Crystal	Symmetry	Case	Method	Remark	Result	experiment
Ag8O3F	P-3m1	-	BLYP	-	volume 15.9 Å³/atom	-
ScInZr₂N₄	R3m	aluminum replacing indium (Al_In), 1 in 4	PET-OMAD-S (machine-learned potential)	-	substitution energy -2.46 eV	-
GaAl₂P₂N(100) surface	Imm2	5.4 Å film	DFT (PBEsol)	-	mean distance to the nearest neighbour 2.119 Å; distance between the film's outermost nuclei 4.336 Å; shortest distance between two atoms 1.877 Å	-
MoVS4	P-6m2	Sb substituting for Mo, 1 in 4	SevenNet-0 (machine-learned potential)	doubtful: it includes the strain energy of another functional's geometry	substitution energy 3.48 eV	-
Ga₄AlAs₄Sb(010) surface	Cm	6.1 Å film	DFT (PBEsol)	doubtful: the gap is so narrow that the bands may be crossed or inverted	computed smallest direct gap 0.316 eV	-
α-quartz GeO₂(0001) surface	P3₂21	9.5 Å film	SevenNet-l3i5 (machine-learned potential)	-	surface energy 0.49 J/m2	-
Sb	-	slab cut parallel to the (101̄1) plane, about 11 Å thick, with In for the outermost Sb	DFT-LDA	doubtful: a label or description may not fit the structure that was computed	density of states within about 0.2 eV of the Fermi level 0.303 states/eV per atom	-
HfSiC2	P63mc	(11-20) surface, 8.3 Å film	DFT (PBE)	-	ionization energy 3.82 eV	-
Pb5Se4Te	C2/m	(100) surface, 12.6 Å film	DFT (PBEsol)	-	ionization energy 4.61 eV	-
Cu2Sb-type MnAlGe(100) surface	P4/nmm	5.8 Å film	DFT (PBE)	-	net magnetic moment 0.91 μB/atom	-
ScAgP₂S₆	P3̄1c	-	PBE+D3(BJ)	-	lattice constant a 6.120 Å; lattice constant c 12.64 Å; density 3.296 g/cm³; mean distance to the nearest neighbour 2.162 Å; mean spacing of the layers 6.323 Å	a = 6.174, c = 12.897 Å (diffraction)
InAg3	I4/mmm	-	PET-OMat-S (machine-learned potential)	-	formation energy -0.06 eV/atom	-
Zn3S2Te	R3	-	GLLB-SC	-	hole mass (harmonic mean over directions) 0.380 m_e	-
FeCo₂PtNi₄	P4̄m2	neutral platinum-on-iron antisite (Pt_Fe), 32-atom cell	DFT (PBEsol)	-	density of states within about 0.4 eV of the Fermi level 1.170 states/eV per atom; spin polarisation near the Fermi level -52.32 %; net spin moment of the cell 33.5 μB; largest spin moment on one atom 2.704 μB	-
SnPbSi₄Ge₆	Pm	-	PET-OMAD-S (machine-learned potential)	-	formation energy 0.10 eV/atom	-
WMoS₂Te₂	Cm	free-standing 2D crystal, 1 layer	vdW-DF-C09	-	cleavage energy 0.60 J/m2	-
rutile HfO₂	-	nitrogen replacing oxygen (N_O), 25% N	DFT (PBEsol)	doubtful	largest spin moment on one atom 0.619 μB	-
Mn₃Ni₆InGa₂(101̄0) surface	P3̄m1	10.8 Å film	r2SCAN meta-GGA	doubtful: it includes the strain energy of another functional's geometry	surface energy 1.84 J/m2	-
Co	Fm-3m	-	DFT (PBE)	-	net magnetic moment 1.62 μB/atom	saturation moment per atom 1.7 μB (fcc, approximate value)
TiSiC₂	P6₃mc	zirconium replacing titanium (Zr_Ti), 1 in 8	SCAN	doubtful: it includes the strain energy of another functional's geometry	substitution energy 0.60 eV	-
V₂SbTeS(010) surface	P2₁/m	8.3 Å film	DFT (PBEsol)	-	density of states within about 0.2 eV of the Fermi level 0.971 states/eV per atom	-
fcc Pt	-	neutral hydrogen interstitial (Hᵢ), 27-atom cell, from the pure elements	DFT-LDA	doubtful: it includes the strain energy of another functional's geometry	formation energy -0.02 eV	-
Al2B2P3Sb	P1	-	SevenNet-0 (machine-learned potential)	-	volume 17.5 Å³/atom	-
Ba₂CdAs₂(100) surface	Cmc2₁	6.8 Å film	DFT (PBE)	-	electron affinity 2.69 eV	-